Calculated properties

Al5Co2MnPtCu (Pm)
functional: DFT-PBEsol
electronic density of states near the Fermi level (within about 0.2 eV): 0.534 states/eV per atom
electron spin polarization in an energy window around E_F: 1.40 %
largest local spin magnetic moment μ_spin: 1.325 μ_B

PtReSe2Te2 (Pm)
functional: TPSS
remark: doubtful: it includes the strain energy of another functional's geometry
formation energy from the elements: 0.0 eV per atom

Ca₅OSe₄ (No. 139), same cell size and shape as Ca₅OS₄
functional: DFT-PBEsol
avg. NN distance r_NN: 2.607 Å
Se-site bond length averaged over the 6 nearest neighbours: 2.796 Å

TiSTe, sheet, +2% biaxial strain in its plane
functional: SevenNet-l3i5 (machine-learned potential)
remark: without LO-TO splitting
highest Γ-point phonon frequency: 301 cm-1

NdGd₃V₄O₁₆ (No. 21)
functional: PBE+U
volume: 14 Å3/atom

MnCoB₂ (No. 11)
functional: SevenNet-l3i5 (machine-learned potential)
formation energy from the elements: -0.4 eV per atom

ordered W₀.₅Mo₀.₅Si₂ (No. 67), (010) biaxial strain, ε = +2%
functional: DFT-PBEsol
electronic density of states near the Fermi level (within about 0.4 eV): 0.120 states/eV per atom
ΔE vs. the undeformed cell: 16.13 meV per atom
avg. in-plane stress (+ = tension): 9.445 GPa

AsPS3 (C2/m), on the lattice of AsPSe3
functional: HSE06@PBE
computed smallest direct gap: 1.264 eV

Pb₂HfTiO₆ (No. 25)
functional: DFT-PBE
remark: doubtful
m_e*: 1.20 mₑ

Pb₃Se₂Te (No. 12), Immm atomic arrangement
functional: GFN1-xTB (tight binding)
configurational energy (C2/m ordering taken as zero): 16.95 meV per atom

AgCuPdSn (No. 6)
functional: SevenNet-0 (machine-learned potential)
formation energy from the elements: -0.2 eV per atom

MgZn2O3 (P3m1), -3% biaxial strain in the (0001) plane
functional: rigid-ion Morse (force field)
lowest q = 0 optical phonon frequency ν_opt (minus sign if imaginary): 47.00 cm-1

HgCl2, sheet, on the lattice of CdCl2
functional: PBE0@PBE
computed band-gap energy: 4.7 eV

Sr3AsCl3 (Pm-3m)
functional: PBE+D3
remark: doubtful: it includes the strain energy of another functional's geometry
formation energy from the elements: -2.1 eV per atom

Ti₃PdSi₄ (No. 6)
functional: MACE-MPA-0 (machine-learned potential)
K_0: 123 GPa

4H-Ag (No. 194), relaxed from P63/mmc
functional: DFT (LDA)
volume: 16 Å3/atom
expt.: volume = 18.04 Å³/atom (diffraction)

Sn₂GeCdO₄, isolated sheet
functional: DFT-PBEsol
remark: doubtful
ionization potential (IP): 4.5 eV

Bi₂RuFeO₆ (No. 146), +2.4% biaxial strain in (0001), no Poisson relaxation
functional: MACE-MPA-0 (machine-learned potential)
remark: not the ground state
ΔE vs. the undeformed cell: 3.528 meV per atom
avg. in-plane stress (+ = tension): 3.915 GPa

Nb₂RuPt (No. 123)
functional: MACE-MPA-0 (machine-learned potential)
formation energy from the elements: -0.4 eV per atom

Na₂H₂BiI (No. 6)
functional: HSE06@PBE
computed band-gap energy: 1.0 eV

NbS₂ (No. 194)
functional: PBE+D3(BJ)
volume: 18 Å3/atom

ScNi₃ (No. 221)
functional: DFT-PBEsol
K_0: 165 GPa

ordered In₀.₂₅Ga₀.₇₅N (No. 156)
functional: DFT (r2SCAN)
computed band-gap energy: 0.6 eV
expt.: In0.25Ga0.75N (alloy, wurtzite, P63mc): band gap = 2.71 eV (film, spectroscopic ellipsometry)

CrFe₄B₂Si (No. 140), 5 GPa
functional: DFT-PBE
electronic density of states near the Fermi level (within about 0.4 eV): 0.924 states/eV per atom
electron spin polarization in an energy window around E_F: -16.61 %
largest local spin magnetic moment μ_spin: 1.289 μ_B

CdHgZnTe3 (Imm2)
functional: DFT-PBEsol
remark: doubtful: the gap is so narrow that the bands may be inverted
direction-averaged hole mass m_h (harmonic mean): 0.057 mₑ

ReO3-type WO₃, +1.6% uniaxial deformation along [001], cell otherwise fixed
functional: SevenNet-l3i5 (machine-learned potential)
remark: without LO-TO splitting
highest Γ-point phonon frequency: 583 cm-1

ordered Ga₀.₁₂₅Al₀.₈₇₅P (No. 6), uniaxial [010] strain of +2%
functional: DFT (r2SCAN)
volume: 21 Å3/atom

CoPtNi (No. 156)
functional: DFT-PBEsol
net spin moment: 0.9 μB per atom

InGa5N6 (Cm)
functional: DFT-PBEsol
lattice parameter along the a axis: 11.98 Å
b-axis length: 3.233 Å
c-axis length: 7.707 Å
volumetric mass density: 6.312 g/cm^3
avg. NN distance r_NN: 1.955 Å
conventional-cell β: 105.2 °

4H-SiC (P63mc), -0.5% biaxial strain in the (10-10) plane
functional: DFT-PBEsol
ΔE vs. the undeformed cell: 0.918 meV per atom
avg. in-plane stress (+ = tension): -2.789 GPa

Fe₂PdNi (No. 123), (001) biaxial strain, ε = +3%
functional: EAM (force field)
volume: 13 Å3/atom

hexagonal YPdAl, (112̄0) biaxial strain, ε = -3%
functional: DFT-PBE
out-of-plane strain ε_⊥ for the (112̄0) orientation: 3.613 %